First-principles data

| formula | space group | system | method | remark | result | observed |
|---|---|---|---|---|---|---|
| BaAg2Te2 | P-3m1 | - | DFT-PBEsol | - | lowest zone-centre optic mode frequency (negative when imaginary) 30.00 cm⁻¹ | - |
| ordered Mn2Ga0.5Al0.5 | Cmmm | -3.6% biaxial strain in the (001) plane, other dimensions held | SCAN+rVV10 | - | calculated bandgap energy 0.00 eV | - |
| TeAsI | P63mc | - | MACE-MPA-0+D3(BJ) (machine-learned potential) | - | C44 7.87 GPa; Poisson's ratio from the Hill-averaged bulk and shear moduli 0.303 | - |
| AgCuCdSiTe4 | I-4 | +2% biaxial strain in the (110) plane, other dimensions held | DFT-PBEsol | - | lowest zone-centre optic mode frequency (negative when imaginary) 36.75 cm⁻¹ | - |
| K2AgOI | P4/mmm | - | SevenNet-l3i5 (machine-learned potential) | - | C44 11.17 GPa; Poisson's ratio from the Hill-averaged bulk and shear moduli 0.266; polycrystalline P-wave velocity 3.160 km s⁻¹; polycrystalline transverse sound velocity 1.784 km s⁻¹; Debye temperature from elastic wave velocities 194.3 K | - |
| Eu10MgCd | I4/mmm | - | DFT-r2SCAN | - | bulk modulus 15 GPa | - |
| CdZn2Te3 | P31m | - | Stillinger-Weber (force field) | - | bulk modulus 51 GPa | - |
| famatinite-type Cu3AsSe4 | - | +3% shear strain between [110] and [001] | DFT-HSE06 | doubtful | calculated bandgap energy 0.36 eV | unstrained Cu3AsSe4 (I-42m): band gap 0.88 eV (298 K) |
| Ag2AuIn | P4/mmm | - | optPBE-vdW | - | bulk modulus 82 GPa | - |
| CaAuInGa | C2/m | at 3 GPa | DFT-PBEsol | without LO-TO splitting | highest phonon wavenumber at q = 0 (without LO–TO splitting) 217 cm⁻¹ | - |
| Ba2SrMnReO8 | R3m | - | DFT (LDA) | - | near-Fermi-level density of states (DOS, window half-width ≈ 0.4 eV) 0.646 states/eV per atom; spin polarization near EF 18.60 %; maximum site-projected spin moment 1.950 μ_B | - |
| Cs2TaSBr5 | I4mm | - | DFT-PBEsol | without LO-TO splitting | highest phonon wavenumber at q = 0 (without LO–TO splitting) 465 cm⁻¹ | - |
| Li2ThBr2I4 | C2/m | - | DFT-PBEsol | - | lowest zone-centre optic mode frequency (negative when imaginary) 21.94 cm⁻¹; average high-frequency dielectric constant 3.606; zero-frequency electronic refractive index (directional average) 1.899 | - |
| ordered CsNa0.5Li0.5Se | P-4m2 | - | M11 | - | calculated bandgap energy 7.35 eV | - |
| chalcopyrite CuBS2 | - | - | HSE03 | - | calculated bandgap energy 2.56 eV | optical gap 3.61 eV (at an unstated temperature, by diffuse reflectance, on a powder) |
| ordered In0.125Sc0.125Al0.75N | P3m1 | - | vdW-DF3-opt2 | - | hole conductivity effective mass (directional harmonic mean) 0.833 m0 | - |